DFT results

| Formula | Symmetry | System | expt. | Functional | Remark | Result |
|---|---|---|---|---|---|---|
| La2Zr2O7 | Fd-3m | - | volume = 14.26 Å³/atom (diffraction) | GGA-PBE | - | volume 14.5 Å³/atom |
| orthorhombic Hg₅S₂Se₂Te | Imm2, orthorhombic | (100) face, 6.5 Å thin film | - | GGA-PBE | - | electron affinity 4.53 eV |
| monoclinic CoNi₂PtSi₄ | Pm, monoclinic | - | - | PET-OMat-S (machine-learned potential) | - | volume 12.9 Å³/atom |
| Cu4SbAs | P4mm | neutral Sb vacancy, 24-atom cell, from the pure elements | - | AM05 | doubtful: it includes the strain energy of another functional's geometry | defect formation energy 2.13 eV |
| GaS | - | sheet | - | GGA-PBEsol | - | lattice constant a 3.568 Å; height between the outermost atoms 4.610 Å |
| tetragonal AlCo₂Ni | I4/mmm, tetragonal | (100) face, 3.6 Å thin film | - | GGA-PBE | - | mean distance to the nearest neighbour 2.385 Å; distance between the film's outermost nuclei 2.103 Å; shortest distance between two atoms 2.331 Å |
| Sr2SnRuO6 | I4/m | N substituting for O (6-fold site), 16.7% N | - | GGA-PBEsol | - | lattice constant a 5.636 Å; lattice constant c 8.036 Å; mean distance from the doped site to its 2 nearest neighbours 1.973 Å; change in volume per atom 0.730 % |
| monoclinic N₂OZr₂ | Cm, monoclinic | - | - | r2SCAN meta-GGA | - | calculated band gap 2.01 eV |